Computed values

We ran DFT-PBE on Si4B2O11 (space group P-4m2, no. 115) and found that its magnetization M is 0.00 Bohr magnetons per atom. We ran r2SCAN+rVV10 on cesium tetrachlorocuprate(II) (space group Pnma, no. 62) (remark: the magnetic order is undecided) and found that its magnetization M is 0.00 Bohr magnetons per atom. In experiments on Cs2CuCl4 (I4/mmm), the saturation moment per atom is 0.1457 μB (along c, 2 K, magnetometry). When AgUF6 (space group P42/mcm, no. 132) is calculated with r2SCAN+U, the magnetization M is 0.00 Bohr magnetons per atom. We ran DFT-PBE on Na3Mn4O8 (space group C2/m) and found that its magnetization M is 0.07 Bohr magnetons per atom. We ran DFT-r2SCAN on SrNi5Ge3 (space group Cmcm, no. 63) and found that its magnetization M is 0.00 Bohr magnetons per atom. We ran DFT-PBE on O3-NaTiO2 (space group R-3m, no. 166) and found that its magnetization M is 0.00 Bohr magnetons per atom. We ran DFT-PBE on AlThTe (space group I4/mmm, no. 139) and found that its magnetization M is 0.00 Bohr magnetons per atom. We ran r2SCAN+U on CaVO3 (space group P-1, no. 2) and found that its magnetization M is 0.00 Bohr magnetons per atom. When Li2Mn3NbO8 (space group C2/m, no. 12) is calculated with r2SCAN+U, the magnetization M is 0.29 Bohr magnetons per atom. We ran DFT-r2SCAN on cesium hydrosulfide (space group Pmc21, no. 26) and found that its magnetization M is 0.00 Bohr magnetons per atom. We ran DFT-r2SCAN on SrMnAs2 (space group P21/m) and found that its magnetization M is 0.00 Bohr magnetons per atom. When C3Se2Cl4 (space group P21/m, no. 11) is calculated with r2SCAN+D4, the magnetization M is 0.00 Bohr magnetons per atom. We ran r2SCAN+rVV10 on LiAuCl2 (space group Ibam, no. 72) and found that its magnetization M is 0.00 Bohr magnetons per atom. We ran DFT-r2SCAN on TlOs2O4(PO4) (space group P1, no. 1) (remark: the magnetic order is undecided) and found that its magnetization M is 0.05 Bohr magnetons per atom. We ran DFT-r2SCAN on Cu11O6 (space group C2/m, no. 12) (remark: the magnetic order is undecided) and found that its magnetization M is 0.03 Bohr magnetons per atom. We ran DFT-r2SCAN on Ca3Ga2P4 (space group C2/c) and found that its magnetization M is 0.00 Bohr magnetons per atom. We ran r2SCAN+rVV10 on EuLuCuTe3 (space group Cmcm, no. 63) and found that its magnetization M is 1.17 Bohr magnetons per atom. When HgSi2O5 (space group C2) is calculated with r2SCANh, the magnetization M is 0.00 Bohr magnetons per atom. When silver hexachlororhenate (space group Fm-3m, no. 225) is calculated with DFT-r2SCAN, the magnetization M is 0.00 Bohr magnetons per atom. When Sc3As2 (space group P4/mbm) is calculated with DFT-PBE, the magnetization M is 0.00 Bohr magnetons per atom. When AgH3SO5 (space group P1, no. 1) is calculated with DFT-r2SCAN, the magnetization M is 0.00 Bohr magnetons per atom. We ran DFT-r2SCAN on CsBeCl3 (space group Pm-3m) and found that its magnetization M is 0.00 Bohr magnetons per atom. We ran DFT-PBE on Y2Ga3 (space group Fdd2) and found that its magnetization M is 0.00 Bohr magnetons per atom. We ran r2SCAN+U on GaMoO3 (space group R-3) and found that its magnetization M is 0.00 Bohr magnetons per atom. When MgRhPdH5 (space group P4mm, no. 99) is calculated with DFT-r2SCAN, the magnetization M is 0.00 Bohr magnetons per atom. When Cu2PO4 (space group I-42m, no. 121) is calculated with vdW-DF3-opt2 (remark: the magnetic order is undecided), the magnetization M is 0.14 Bohr magnetons per atom. When LaAcGa2O6 (space group R32, no. 155) is calculated with DFT-r2SCAN, the magnetization M is 0.00 Bohr magnetons per atom. When KCr2F6 (space group P4/mmm, no. 123) is calculated with DFT-r2SCAN, the magnetization M is 0.78 Bohr magnetons per atom. We ran r2SCAN+U on Ca3Ni4O8 (space group R-3m) and found that its magnetization M is 0.00 Bohr magnetons per atom. When Cs2TlGaCl6 (space group Fm-3m) is calculated with r2SCAN+rVV10, the magnetization M is 0.00 Bohr magnetons per atom. We ran DFT-PBE on Ni2Ir2Be3B (space group Cmmm, no. 65) and found that its magnetization M is 0.00 Bohr magnetons per atom. When KSbTeSe (space group Pm, no. 6) is calculated with r2SCAN+rVV10, the magnetization M is 0.00 Bohr magnetons per atom.